Computed values

| Compound | Symmetry | System | Theory | Remark | Result | experimental value |
|---|---|---|---|---|---|---|
| Eu2Ni3 | P-3m1, trigonal | - | GGA-PBEsol | without LO-TO splitting | ω_max(Γ) 288 1/cm | - |
| HfZrCu2Ga2 | P-6m2, hexagonal | [0001] axis strained uniaxially by -1% | r²SCAN | - | volume per atom 16.2 A^3/atom | - |
| InGa5P2As4 | Pm, monoclinic | -1.2% isotropic strain within the (001) plane | GFN1-xTB (tight binding) | - | volume per atom 23.3 A^3/atom | - |
| TaCoAg | Cmcm, orthorhombic | [010] axis strained uniaxially by -1.6% | GGA-PBEsol | - | density of electronic states g(E) within roughly 0.2 eV on either side of the Fermi level 0.670 states/eV per atom; strain energy 2.274 meV atom⁻¹; σ (uniaxial, tension positive) -2.892 GPa | - |
| Ba2CaMnO6 | Fm-3m, cubic | - | LAK | - | net spin moment 0.25 μB per atom | - |
| stannite Cu2CdSnTe4 | - | +1.2% isotropic strain within the (110) plane | HSE | - | calculated band gap Eg 0.56 eV | - |
| Sr2RuO4 | I4/mmm | at 15 GPa | revTPSS | - | density of electronic states g(E) within roughly 0.2 eV on either side of the Fermi level 0.433 states/eV per atom | - |
| Li2SiSe2S | Cmc21, orthorhombic | - | vdW-DF2 | - | hole eff. mass (directional harmonic avg.) 1.042 m₀ | - |
| MgGaAlS3Se | Cm, monoclinic | - | MACE-MPA-0 (machine-learned potential) | - | enthalpy of formation -1.00 eV atom⁻¹ | - |
| C6NH6Br3 | P21/m | -3% biaxial strain in the (001) plane | r2SCAN+D3(BJ) | - | volume per atom 13.5 A^3/atom | unstrained C6NH6Br3 (P21/m): volume 14.00 Å³/atom (133 K, diffraction) |
| C4H12I4N2 | P-1, triclinic | P = 8 GPa | GGA-PBEsol | - | static dielectric constant 10.0 | - |
| AgC4N3 | Ima2, orthorhombic | -0.8% isotropic strain within the (010) plane | MACE-MPA-0+D3(BJ) (machine-learned potential) | - | volume per atom 14.9 A^3/atom | - |
| Ag7Zn3 | C2/m, monoclinic | (001)-plane biaxial strain: -3%, cell clamped out of plane | HSE | - | calculated band gap Eg 0.00 eV | - |
| C18H12Br4 | P-1, triclinic | (001)-plane biaxial strain: +2.4%, cell clamped out of plane | M06-HF | - | calculated band gap Eg 6.78 eV | - |
| IrMoO5 | Amm2 | at 2 GPa | DFT-LDA | - | density of electronic states g(E) within roughly 0.2 eV on either side of the Fermi level 0.281 states/eV per atom | - |
| Ba2CdN2 | I4/mmm, tetragonal | [110] axis strained uniaxially by +0.5% | MACE-MPA-0 (machine-learned potential) | - | strain energy 0.086 meV atom⁻¹; σ (uniaxial, tension positive) 0.222 GPa | - |
| ordered Si0.5Ge0.5 | P-6m2, hexagonal | - | LDA+SOC | - | calculated band gap Eg 0.18 eV | Si0.5Ge0.5 (alloy, amorphous): optical gap 1.43 eV (film, hydrogenated a-Si,Ge:H, about 50 at.% Ge, magnetron sputtered, Tauc plot) |
| Ga8P7Sb | I-42m | - | GGA-PBEsol | - | electron effective mass m* 0.15 m₀ | - |
| Ca4As2ClI | R-3m | - | BLYP | - | volume per atom 30.5 A^3/atom | - |
| CeIrAl4Ga2 | P4/mmm, tetragonal | - | GGA-PBEsol | - | volume per atom 18.0 A^3/atom | - |
| BaNb2O6 | Pmma | +0.8% biaxial strain in the (010) plane | TPSSh | - | calculated minimum direct band gap 3.395 eV | unstrained BaNb2O6 (C2221): band gap 3.77 eV (powder, diffuse reflectance) |
| C4H3FeO4P | Cc, monoclinic | - | r2SCAN+rVV10 | - | enthalpy of formation -0.55 eV atom⁻¹ | - |
| ZnSbAs | P3m1, trigonal | - | GGA-PBEsol | - | c33 91.82 GPa; c44 46.62 GPa; Poisson's ratio (Voigt–Reuss–Hill average) 0.294; polycrystalline longitudinal sound velocity 4.044 km s⁻¹; polycrystalline shear wave velocity 2.184 km s⁻¹; Debye temperature (elastic) 263.0 K | - |
| MnFeNi6 | P4/mmm, tetragonal | sheared by +1.2% between the [110] and [001] axes | MACE-MPA-0 (machine-learned potential) | - | strain energy 0.661 meV atom⁻¹; shear stress σs 1.562 GPa | - |